orthorhombic SiGe [Pmma], at 1 GPa; PBEsol on HSE06 bands + SOC (remark: doubtful); directionally averaged electron mobility at room temperature 661.2 cm²/Vs; orientation-averaged mobility of holes at room temperature 2621 cm²/Vs
rock-salt magnesium selenide, +1.2% uniaxial strain along [001]; PBEsol on HSE06 bands + SOC; directionally averaged electron mobility at room temperature 135.8 cm²/Vs; electron mobility parallel to the applied stress at room temperature 146.2 cm²/Vs; electron mobility μe at room temperature averaged over directions normal to the stress axis 130.6 cm²/Vs
trigonal BaCa₂As₂ [P3̄m1]; PBEsol on HSE06 bands + SOC; directionally averaged electron mobility at room temperature 36.89 cm²/Vs; basal-plane electron mobility at room temperature 40.92 cm²/Vs; electron mobility μe in the c direction at room temperature 28.85 cm²/Vs
monoclinic Sc₂InYN₄ [C2/m]; PBEsol on HSE06 bands + SOC; directionally averaged electron mobility at room temperature 269.6 cm²/Vs; orientation-averaged mobility of holes at room temperature 77.77 cm²/Vs
c-boron nitride, +1.2% uniaxial strain along [111]; PBEsol on HSE06 bands + SOC; directionally averaged electron mobility at room temperature 1121 cm²/Vs; electron mobility parallel to the applied stress at room temperature 1043 cm²/Vs; electron mobility μe at room temperature averaged over directions normal to the stress axis 1160 cm²/Vs; orientation-averaged mobility of holes at room temperature 351.7 cm²/Vs; μh along the stress axis at room temperature 221.5 cm²/Vs; 300 K mobility of holes averaged over directions perpendicular to the stress 416.7 cm²/Vs; vs lab value: BN (cubic, F-43m): hole mobility = 500 cm²/(V s) (5e+18 carriers per cm³, Hall mobility, p-type); unstrained BN (F-43m): electron mobility = 825 cm²/(V s) (295 K, Hall mobility, Hall effect)
tetragonal Zr₂N₂O [I4/mmm]; PBEsol on HSE06 bands + SOC; directionally averaged electron mobility at room temperature 187.7 cm²/Vs; basal-plane electron mobility at room temperature 280.6 cm²/Vs; electron mobility μe in the c direction at room temperature 1.930 cm²/Vs; orientation-averaged mobility of holes at room temperature 72.74 cm²/Vs; basal-plane hole mobility at room temperature 108.7 cm²/Vs; hole drift mobility μp (∥ c, T = 300 K) 0.819 cm²/Vs
monoclinic Sc₂GaAlN₄ [C2/m]; PBEsol on HSE06 bands + SOC; directionally averaged electron mobility at room temperature 347.2 cm²/Vs; orientation-averaged mobility of holes at room temperature 178.1 cm²/Vs
cubic TiAuGa [F4̄3m]; PBEsol on HSE06 bands + SOC; directionally averaged electron mobility at room temperature 212.5 cm²/Vs; orientation-averaged mobility of holes at room temperature 34.30 cm²/Vs